Simulation summary

| Formula | Symmetry | Case | Functional | Result | expt. |
|---|---|---|---|---|---|
| Ga3AlN4 | I-42m, #121 | uniaxial [001] strain of -3% | r²SCAN | lattice constant a 4.521 Å; c lattice constant 8.668 Å; mass per unit volume 5.478 g/cm^3; average distance from each atom to its closest neighbor 1.907 Å; shortest Al–X distance (X in the first shell) 1.882 Å; longest center-to-vertex distance in the Al coordination polyhedron 1.882 Å | - |
| LiScTe2 | P-3m1 | - | r²SCAN | lattice constant a 4.148 Å; c lattice constant 6.985 Å; mass per unit volume 4.899 g/cm^3; average distance from each atom to its closest neighbor 2.951 Å | - |
| TaSnSe2 | P-6m2, #187 | uniaxial [1-100] strain of -0.75% | r²SCAN | lattice constant a 3.420 Å; c lattice constant 9.248 Å; mass per unit volume 8.072 g/cm^3; average distance from each atom to its closest neighbor 2.676 Å; shortest Ta–X distance (X in the first shell) 2.581 Å; longest center-to-vertex distance in the Ta coordination polyhedron 2.588 Å | - |
| TiTaNbIr | F-43m, #216 | - | r²SCAN | lattice constant a 6.368 Å; mass per unit volume 13.22 g/cm^3; average distance from each atom to its closest neighbor 2.758 Å; shortest Nb–X distance (X in the first shell) 2.758 Å; longest center-to-vertex distance in the Nb coordination polyhedron 2.758 Å | - |
| HgB2C8N8 | P-3m1, #164 | - | HSE06+D3 | lattice constant a 7.833 Å; c lattice constant 5.958 Å; mass per unit volume 2.257 g/cm^3; average distance from each atom to its closest neighbor 1.259 Å; shortest N–X distance (X in the first shell) 1.149 Å; longest center-to-vertex distance in the N coordination polyhedron 1.153 Å | a = 7.817, c = 6.017 Å |
| CaBr2 | Fm-3m | - | r²SCAN | lattice constant a 7.130 Å; mass per unit volume 3.662 g/cm^3; average distance from each atom to its closest neighbor 3.088 Å; Br–neighbour distance averaged over the 4 closest atoms 3.088 Å | CaBr2 (Pnnm): density 3.353 g/cm³ (given as specific gravity) |
| CsClF6 | R-3, #148 | ε_biax = +0.8% in the (0001) plane | r²SCAN | lattice constant a 7.841 Å; c lattice constant 7.863 Å; mass per unit volume 3.360 g/cm^3; average distance from each atom to its closest neighbor 1.967 Å; shortest Cl–X distance (X in the first shell) 1.797 Å; longest center-to-vertex distance in the Cl coordination polyhedron 1.797 Å | - |
| NbRu2Zn | Fm-3m, #225 | under an applied pressure of 10 GPa | r²SCAN | lattice constant a 6.066 Å; mass per unit volume 10.73 g/cm^3; average distance from each atom to its closest neighbor 2.627 Å; ⟨d⟩ from the Nb site to its 8 NNs 2.627 Å | - |
| Mg2Si | Fm-3m | - | r²SCAN | lattice constant a 6.338 Å; mass per unit volume 2.001 g/cm^3; average distance from each atom to its closest neighbor 2.744 Å; Mg–neighbour distance averaged over the 4 closest atoms 2.744 Å | a = 6.34 Å (antifluorite), density 1.94 g/cm³ (300 K) |
| YWN3 | R3c, #161 | uniaxial [11-20] strain of -3% | r²SCAN | lattice constant a 5.582 Å; c lattice constant 13.90 Å; mass per unit volume 8.584 g/cm^3; average distance from each atom to its closest neighbor 1.953 Å; shortest W–X distance (X in the first shell) 1.830 Å; longest center-to-vertex distance in the W coordination polyhedron 1.905 Å | - |
| VSn2S3Se3 | R3, #146 | ε_biax = -1.2% in the (0001) plane | r2SCAN+D3(BJ) | lattice constant a 6.332 Å; c lattice constant 17.70 Å; mass per unit volume 5.039 g/cm^3; average distance from each atom to its closest neighbor 2.466 Å; shortest Se–X distance (X in the first shell) 2.627 Å; longest center-to-vertex distance in the Se coordination polyhedron 2.637 Å | - |
| V2W | Fmmm | - | r²SCAN | lattice constant a 4.300 Å; unit-cell parameter b 4.325 Å; c lattice constant 9.085 Å; mass per unit volume 11.23 g/cm^3; average distance from each atom to its closest neighbor 2.625 Å; V–neighbour distance averaged over the 8 closest atoms 2.632 Å | - |